HSE06+D3 predicts that a neutral sulfur vacancy defect ($\mathrm{Vac_{S}}$) (site 3 of 5) in ordered GaSe$_{0.375}$S$_{0.625}$ [P3m1] (48-atom supercell) has a calculated widest DOS gap near the Fermi level E$_F$ of 1.159 eV and a calculated energy gap between occupied and unoccupied states of 1.159 eV.

r2SCAN+rVV10 predicts that a neutral bromine vacancy defect ($\mathrm{Vac_{Br}}$) (5-fold site) in Rb$_2$ZrBr$_6$ [I4/m] (36-atom supercell) has a calculated widest DOS gap near the Fermi level E$_F$ of 2.874 eV and a calculated energy gap between occupied and unoccupied states of 0.000 eV.

HSE06 gives Al substituting for Zn (site 4 of 5) in Hg3Zn5S8 [Pm] (1 in 10) a calculated widest DOS gap near the Fermi level E$_F$ of 1.606 eV and a calculated energy gap between occupied and unoccupied states of 0.000 eV.

HSE06 predicts that a neutral aluminum vacancy defect ($\mathrm{Vac_{Al}}$) in Ga$_2$AlN$_2$P [Imm2] (30-atom supercell) has a calculated widest DOS gap near the Fermi level E$_F$ of 1.139 eV, a calculated energy gap between occupied and unoccupied states of 1.139 eV, a total magnetization of the cell of 1 μB and a highest spin moment of any atom of 0.292 μB.

r2SCAN predicts that a gold dopant on a silver site ($\mathrm{Au_{Ag}}$) in ScAgSn$_2$Se$_4$ [P2/m] (1 in every 4 substituted) (remark: doubtful: the cells may differ in a second way, such as a distortion that only some of them made, so their differences needn't come from the stated change) has a calculated widest DOS gap near the Fermi level E$_F$ of 0.535 eV and a calculated energy gap between occupied and unoccupied states of 0.535 eV.

r2SCAN+D4 gives a neutral chlorine vacancy defect ($\mathrm{Vac_{Cl}}$) in LiAgCl$_2$ [P$\bar{4}$m2] (32-atom supercell) a calculated widest DOS gap near the Fermi level E$_F$ of 1.374 eV and a calculated energy gap between occupied and unoccupied states of 0.633 eV.

PBEsol gives Sr$_3$AsClBr$_2$ [P4/mmm] a calculated widest DOS gap near the Fermi level E$_F$ of 1.362 eV and a calculated energy gap between occupied and unoccupied states of 1.362 eV.

HSE06 gives wolframite-type InVO$_4$ [P2/c] a calculated widest DOS gap near the Fermi level E$_F$ of 3.038 eV and a calculated energy gap between occupied and unoccupied states of 3.038 eV.

DD-PBE0 gives gahnite (ZnAl$_2$O$_4$) a calculated widest DOS gap near the Fermi level E$_F$ of 7.356 eV and a calculated energy gap between occupied and unoccupied states of 7.356 eV.

HSE06 predicts that a phosphorus dopant on a nitrogen site ($\mathrm{P_{N}}$) in La$_3$NTe$_3$ [C2/m] (1 in every 4 substituted) has a calculated widest DOS gap near the Fermi level E$_F$ of 1.622 eV and a calculated energy gap between occupied and unoccupied states of 1.622 eV.

When undoped In2Ge2O7 (C2/m) is measured, the band gap is 4.43 eV. HSE06 gives a carbon dopant on an oxygen site ($\mathrm{C_{O}}$) (site 2 of 3) in thortveitite-type In$_2$Ge$_2$O$_7$ (dopant: C, 7.14%) a calculated widest DOS gap near the Fermi level E$_F$ of 2.084 eV, a calculated energy gap between occupied and unoccupied states of 2.084 eV, a total magnetization of the cell of 2 μB and a highest spin moment of any atom of 1.027 μB.

HSE06 predicts that a neutral O vacancy (site 4 of 4) in TiSi3O8 [Pmmm] (36-atom cell) has a calculated widest DOS gap near the Fermi level E$_F$ of 2.453 eV and a calculated energy gap between occupied and unoccupied states of 0.452 eV.

r2SCANh gives LaPbSbO6 [P312] a calculated widest DOS gap near the Fermi level E$_F$ of 3.522 eV and a calculated energy gap between occupied and unoccupied states of 3.522 eV.

HSE06 predicts that potassium incorporated on the rubidium sublattice in ordered Cs₁.₅Rb₀.₅HgSn [Pm, #6] (sublattice concentration 1/4) has a calculated widest DOS gap near the Fermi level E$_F$ of 0.733 eV and a calculated energy gap between occupied and unoccupied states of 0.733 eV.

r2SCAN+rVV10 predicts that B substituting for Al (site 1 of 2) in In3AlN4 [Pm] (1 in 4) has a calculated widest DOS gap near the Fermi level E$_F$ of 0.543 eV and a calculated energy gap between occupied and unoccupied states of 0.543 eV.

PBEsol predicts that a germanium dopant on an aluminum site ($\mathrm{Ge_{Al}}$) (next to 4 P) in Al$_6$P$_5$As [C222] (dopant: Ge, 8.33%) has a calculated widest DOS gap near the Fermi level E$_F$ of 1.153 eV and a calculated energy gap between occupied and unoccupied states of 0.000 eV.

HISS gives a neutral bromine vacancy defect ($\mathrm{Vac_{Br}}$) (site 1 of 2) in NaAg$_2$SbBr$_6$ [R3] (30-atom supercell) a calculated widest DOS gap near the Fermi level E$_F$ of 1.942 eV, a calculated energy gap between occupied and unoccupied states of 1.942 eV, a total magnetization of the cell of 1 μB and a highest spin moment of any atom of 0.432 μB.

r2SCAN+rVV10 predicts that ordered AlP$_{0.25}$As$_{0.25}$Sb$_{0.5}$ [R3m] has a calculated widest DOS gap near the Fermi level E$_F$ of 0.793 eV and a calculated energy gap between occupied and unoccupied states of 0.793 eV.

LDA predicts that a sulfur dopant on an oxygen site ($\mathrm{S_{O}}$) (next to 1 Cd and 5 Mg) in ordered Mg$_{0.75}$Cd$_{0.25}$O [Cmmm] (1 in every 16 substituted) has a calculated widest DOS gap near the Fermi level E$_F$ of 2.100 eV and a calculated energy gap between occupied and unoccupied states of 2.100 eV.

GW (G0W0@r2SCAN) predicts that Cs$_2$S [Pnma] has a calculated widest DOS gap near the Fermi level E$_F$ of 3.572 eV and a calculated energy gap between occupied and unoccupied states of 3.572 eV.

Measurements on undoped AgAlGeSe4 (phase not stated) find a band gap of 2.02 eV. PBEsol gives a neutral Ag-on-Ge antisite in AgAlGeSe4 [I-4] (35-atom cell) a calculated widest DOS gap near the Fermi level E$_F$ of 0.887 eV and a calculated energy gap between occupied and unoccupied states of 0.000 eV.

Experiment gives CuGaTe2 (I-42d) a band gap of 1.24 eV (300 K, p-type). r2SCAN+D3(BJ) predicts that chalcopyrite CuGaTe$_2$ has a calculated widest DOS gap near the Fermi level E$_F$ of 0.813 eV and a calculated energy gap between occupied and unoccupied states of 0.813 eV.

In experiments on ZnSe (F-43m), the band gap is 2.7 eV (bulk). HSE06 gives ZnSe a calculated widest DOS gap near the Fermi level E$_F$ of 2.421 eV and a calculated energy gap between occupied and unoccupied states of 2.421 eV.

r2SCAN+D4 predicts that a bismuth dopant on a selenium site ($\mathrm{Bi_{Se}}$) (site 3 of 6) in ordered In$_{0.625}$Ga$_{0.375}$Te$_{0.25}$Se$_{0.75}$ [P1] (1 in every 12 substituted) has a calculated widest DOS gap near the Fermi level E$_F$ of 0.644 eV and a calculated energy gap between occupied and unoccupied states of 0.000 eV.

In experiments on Mg0.2Zn0.8O (wurtzite, P63mc), the band gap is 3.58 eV (film, 300 K, UV-Vis transmittance and reflectance). evGW0@r2SCAN predicts that ordered Mg$_{0.2}$Zn$_{0.8}$O [Immm] has a calculated widest DOS gap near the Fermi level E$_F$ of 3.602 eV and a calculated energy gap between occupied and unoccupied states of 3.602 eV.

B3PW91 gives a nitrogen dopant on a carbon site ($\mathrm{N_{C}}$) (site 4 of 8) in TiSi$_7$C$_8$ [P3m1] (dopant: N, 4.17%) (remark: doubtful: a hybrid seldom loses a moment, so this one has probably kept a false state from its start) a calculated widest DOS gap near the Fermi level E$_F$ of 1.506 eV, a calculated energy gap between occupied and unoccupied states of 0.000 eV, a total magnetization of the cell of 0.111 μB and a highest spin moment of any atom of 0.050 μB.

HSE06 predicts that an indium dopant on a strontium site ($\mathrm{In_{Sr}}$) in double perovskite Sr$_2$AlTaO$_6$ (1 in every 8 substituted) has a calculated widest DOS gap near the Fermi level E$_F$ of 2.266 eV, a calculated energy gap between occupied and unoccupied states of 1.165 eV, a total magnetization of the cell of 1 μB and a highest spin moment of any atom of 0.491 μB.

HSE06 predicts that a tin dopant on an arsenic site ($\mathrm{Sn_{As}}$) (site 1 of 5) in Ga$_3$Al$_4$P$_2$As$_5$ [R3m] (1 in every 15 substituted) has a calculated widest DOS gap near the Fermi level E$_F$ of 0.927 eV and a calculated energy gap between occupied and unoccupied states of 0.000 eV.

HSE12 gives a neutral Ca vacancy in BaCaBiBr [R-3m] (32-atom cell) a calculated widest DOS gap near the Fermi level E$_F$ of 1.538 eV, a total magnetization of the cell of 2 μB and a highest spin moment of any atom of 0.374 μB.

HSE06 predicts that As substituting for Te in RbSbTe2 [R-3m] (1 in 14) has a calculated widest DOS gap near the Fermi level E$_F$ of 1.111 eV and a calculated energy gap between occupied and unoccupied states of 0.000 eV.

HSE12 gives an aluminum dopant on a boron site ($\mathrm{Al_{B}}$) in BaB$_2$GeO$_6$ [R$\bar{3}$] (dopant: Al, 7.14%) (remark: doubtful: the cell isn't fully relaxed) a calculated widest DOS gap near the Fermi level E$_F$ of 6.636 eV and a calculated energy gap between occupied and unoccupied states of 6.636 eV.

DD-r2SCANH gives Sn2GeSi3N8 [R3m] a calculated widest DOS gap near the Fermi level E$_F$ of 3.215 eV and a calculated energy gap between occupied and unoccupied states of 3.215 eV.